First-principles data

CeB6 (space group Pm-3m); GGA-PBE; cell volume per atom: 10.0 Å^3/atom; vs experiment: volume 10.14 Å³/atom (298 K, diffraction)